Computed values

compound  symmetry  case  experiment  method  remark  result
CoSn₂ intermetallic  I4/mcm, no. 140  -3% uniaxial strain along [110]  unstrained CoSn2 (I4/mcm): volume 18.42 Å³/atom (diffraction)  HSE06 hybrid DFT  -  volume 17.4 Å³/atom
Ca2Sn3O8  C2/m  -  -  r2SCAN meta-GGA  -  shortest distance from Sn to its first shell of neighbours 2.039 Å; longest distance from Sn to its first shell of neighbours 2.162 Å
AgY₂Sc intermetallic  P4/mmm, no. 123  -  -  r2SCAN meta-GGA  -  density of states within about 0.2 eV of the Fermi level 1.457 states/eV per atom; mean Fermi velocity 2.367 10⁵ m/s; Drude plasma energy (mean over directions) 3.342 eV; Drude plasma energy (in the basal plane) 3.627 eV; Drude plasma energy (along c) 2.681 eV; resistivity times mean free path, ρλ (mean over directions) 13.18 10⁻¹⁶ Ω m²
ordered Mg₀.₂₅Zn₀.₇₅Cl₂  C2, no. 5  -  -  DFT (PBEsol)  -  hole mass (harmonic mean over directions) 1.374 m_e; shear modulus (Hill average) 4.34 GPa; Young's modulus (Hill average) 10.57 GPa; highest zone-centre vibration of the computed cell 365.2 cm⁻¹; energy of mixing from ZnCl2 and MgCl2 in the I-42d structure 0.541 meV/atom; Poisson's ratio (Hill average) 0.217
ordered Cs₀.₅Rb₀.₅Te  Pmc2₁, no. 26  -2% biaxial strain in the (001) plane  -  HSE06 hybrid DFT  without LO-TO splitting  highest zone-center phonon 179 cm-1
MoPt5  Cmmm  -  -  DFT (PBEsol)  -  formation energy -0.22 eV/atom
TiNbCo₆ intermetallic  P4/mmm, no. 123  -  -  r2SCAN+rVV10  doubtful  formation energy -0.07 eV/atom
InLu₃O₄F₄  P1, no. 1  -  -  r2SCAN meta-GGA  -  formation energy -3.67 eV/atom
ordered Cd₀.₈Hg₀.₂S₀.₈Te₀.₂  Imm2, no. 44  -1% biaxial strain in the (001) plane  -  DD-r2SCANH+SOC  -  calculated band gap 1.15 eV
Li₂Cd₂PBi  R3m, no. 160  -  -  r2SCAN meta-GGA  -  density 5.840 g/cm³; mean distance to the nearest neighbour 2.702 Å; lattice constant a 4.580 Å; lattice constant c 22.48 Å; mean distance from the Bi site to its 8 nearest neighbours 2.898 Å
ordered Pd₂Ge₀.₅Si₀.₅  P4/mmm, no. 123  -  -  r2SCAN meta-GGA  -  formation energy -0.54 eV/atom
Hf3Au6Zn2Ga  Immm  -  -  DFT-LDA  doubtful: it includes the strain energy of another functional's geometry  formation energy -0.49 eV/atom
ZrPSe  Immm, no. 71  -  -  DFT-LDA  -  density of states within about 0.2 eV of the Fermi level 0.142 states/eV per atom
AlTlLi₂Se₂S₂  C2, no. 5  -  -  DFT (PBEsol)  -  shear modulus (Hill average) 16.41 GPa; Young's modulus (Hill average) 43.32 GPa; Poisson's ratio (Hill average) 0.320; longitudinal speed of sound in a polycrystal 3.813 km/s; transverse speed of sound in a polycrystal 1.962 km/s
Be₂RbBO₃F₂  R32, no. 155  -  optical gap 7.75 eV (UV absorption edge)  HSE06@PBE  -  calculated band gap 7.92 eV
Ga₂Al₃PBi₄  R3m, no. 160  -  -  r2SCAN meta-GGA  -  volume 29.6 Å³/atom
ordered MgS₀.₂Se₀.₈  Immm, no. 71  +1.2% uniaxial strain along [010]  -  r2SCAN meta-GGA  -  energy relative to the unstrained cell 0.924 meV/atom; uniaxial stress, positive in tension 1.256 GPa
MnGe2SeTe2  P3m1  -  -  HSE06 hybrid DFT  not the ground state; doubtful: it includes the strain energy of another functional's geometry  formation energy -0.29 eV/atom
CsCO₃  R3̄c, no. 167  -  -  SevenNet-l3i5 (machine-learned potential)  -  lowest optical phonon at the zone centre (negative if imaginary) 13.15 cm⁻¹
ordered Ba₀.₅Sr₀.₂₅Ca₀.₂₅S  P2/m, no. 10  -  -  DFT (PBEsol)  -  formation energy -2.16 eV/atom
LiLuNiSn intermetallic  F4̄3m, no. 216  +1% biaxial strain in the (001) plane  -  SevenNet-l3i5 (machine-learned potential)  without LO-TO splitting  highest zone-center phonon 363 cm-1
GaCdSbTe  R3m, no. 160  -  -  PET-OMAD-S (machine-learned potential)  -  lowest optical phonon at the zone centre (negative if imaginary) 36.45 cm⁻¹
La₃Au₂Zn intermetallic  P4/mmm, no. 123  -  -  MACE-MPA-0 (machine-learned potential)  -  highest zone-centre vibration of the computed cell 107.4 cm⁻¹
Ta2WMo  F-43m  -  -  PBEsol+DMFT  -  largest lasting moment of a d shell in the paramagnet 0.000 μB; largest instantaneous moment of a d shell 1.737 μB; mass enhancement of the quasiparticles 1.019